First-principles data

compound	symmetry	system	theory	volume per atom [Å3/atom]	measured
YNbO₄	P4̄m2	-	PBEsol	11	YNbO4 (C2/c): volume = 12.22 Å³/atom (diffraction)
Ti₄PtSi₃	Pm	-	PBE	16	-
InSn	Pm3̄m	-	revTPSS	26	-
La2CuTiS6	Fm-3m	-	SevenNet-0 (machine-learned potential)	20	-
NbSiC2	P3m1	+1.2% uniaxial strain along [0001]	PBEsol	12	-
TiMoC₂	R3̄m	-	PBE	10	-
Ta₂TiVC₄	C2/m	[010] axis strained uniaxially by +1.2%	PET-OMAD-S (machine-learned potential)	10	-
CsRbPb₂Cl₆	P4/mmm	-	PBEsol	35	-
antifluorite Li₂Te	-	at p = 0.5 GPa	PBEsol	22	Li2Te (Fm-3m) at ambient pressure: volume = 22.93 Å³/atom (diffraction)
Ti₂SiN	R3̄m	under biaxial strain of +0.75% in the (112̄0) plane	PBE	13	-
Mg₂ZnSi₂	P2/c	-	r2SCAN	19	-
EuPd₂Sn₂	P4/nmm	under biaxial strain of +1.5% in the (100) plane	PET-OMat-S (machine-learned potential)	24	-
GeSi3	R3m	-	MACE-MPA-0 (machine-learned potential)	21	-
TiSnTe₄	P2/m	[010] axis strained uniaxially by -2%	r2SCAN+D3(BJ)-ATM	30	-
Ho2Co2Hg	P4/mbm	-	PBE	19	-
HfNb₄C₂N₃	R3m	under biaxial strain of +1.6% in the (0001) plane	PET-OMat-S (machine-learned potential)	12	-